tetragonal MgP2 [P43212], point defect Li(Mg), on 1 of 16 sublattice sites
functional: HSE06
calculated widest gap near the Fermi level: 1.875 eV
calculated gap between filled and empty levels: 0.000 eV

monoclinic Lu2O3, point defect P(O) (site 2 of 5), on 1 of 18 sublattice sites
functional: r2SCAN+D3(BJ)
remark: doubtful
calculated widest gap near the Fermi level: 1.688 eV
experiment: undoped Lu2O3 (cubic, Ia-3): band gap = 5.8 eV

chalcopyrite CdGeAs2, point defect Li(Cd), on 1 of 8 sublattice sites
functional: HSE06
calculated widest gap near the Fermi level: 0.655 eV
calculated gap between filled and empty levels: 0.000 eV
experiment: undoped CdGeAs2 (I-42d): band gap = 0.53 eV

Ca3Al3Si2NbO14 [P321]
functional: GW (G0W0@r2SCAN)
calculated widest gap near the Fermi level: 6.576 eV
calculated gap between filled and empty levels: 6.576 eV

tetragonal SnIn2MgAs4 [I-42m]
functional: TASK
calculated widest gap near the Fermi level: 1.173 eV
calculated gap between filled and empty levels: 1.173 eV

scheelite-type VLuO4, point defect Ag(V), on 1 of 4 sublattice sites
functional: r2SCAN50
remark: doubtful
calculated widest gap near the Fermi level: 5.194 eV
experiment: undoped VLuO4 (I41/amd): band gap = 3.87 eV (luminescence excitation spectra)

chalcopyrite CdSiAs2, point defect Ru(Cd), on 1 of 10 sublattice sites
functional: DD-r2SCANH
calculated widest gap near the Fermi level: 0.739 eV
calculated gap between filled and empty levels: 0.739 eV
net spin moment of the cell: 2 μB
largest spin moment on one atom: 1.276 μB
experiment: undoped CdSiAs2 (chalcopyrite, I-42d): band gap = 1.6 eV (298 K)

Ga8P3As5 [Cm]
functional: OFR2
calculated widest gap near the Fermi level: 1.053 eV
calculated gap between filled and empty levels: 1.053 eV

orthorhombic Sn2CdS3 [Imm2], point defect Cd(i)⁰, 30-site supercell
functional: DD-PBE0
calculated widest gap near the Fermi level: 0.627 eV
calculated gap between filled and empty levels: 0.627 eV

triclinic MoSCl3 [P-1], point defect Se(Cl) (site 2 of 3), on 1 of 24 sublattice sites
functional: r2SCAN+D3(BJ)
calculated widest gap near the Fermi level: 0.803 eV
calculated gap between filled and empty levels: 0.803 eV

trigonal AlGaIn4P6 [P3m1], point defect V(In)⁰ (site 1 of 4), 48-site supercell
functional: GGA-PBEsol
calculated widest gap near the Fermi level: 0.414 eV
calculated gap between filled and empty levels: 0.000 eV

SrGeV2O8 [P-3], neutral O vacancy (1-fold site), 36-atom cell
functional: HSE06
calculated widest gap near the Fermi level: 2.346 eV
calculated gap between filled and empty levels: 0.994 eV
net spin moment of the cell: 2 μB
largest spin moment on one atom: 1.686 μB

orthorhombic SnPb3S4 [Amm2], point defect Br(S) (next to 3 Pb and 2 Sn), on 1 of 12 sublattice sites
functional: HSE06
calculated widest gap near the Fermi level: 1.235 eV
calculated gap between filled and empty levels: 0.000 eV

trigonal Sn2Sb2STe4 [P-3m1], point defect Se(Te) (6-fold site), on 1 of 16 sublattice sites
functional: TPSSh
calculated widest gap near the Fermi level: 0.425 eV
calculated gap between filled and empty levels: 0.425 eV

hexagonal AlCrLa3S7 [P63], point defect As(S) (site 1 of 3), on 1 of 14 sublattice sites
functional: GGA-PBEsol
remark: doubtful: the moment doesn't fit the electron count, so bands are partly filled on this k-mesh
calculated widest gap near the Fermi level: 0.406 eV
calculated gap between filled and empty levels: 0.000 eV

tetragonal TiAg2Li2S4 [I-42m], point defect Zr(Ti), on 1 of 4 sublattice sites
functional: RS-DDH
calculated widest gap near the Fermi level: 2.959 eV
calculated gap between filled and empty levels: 2.959 eV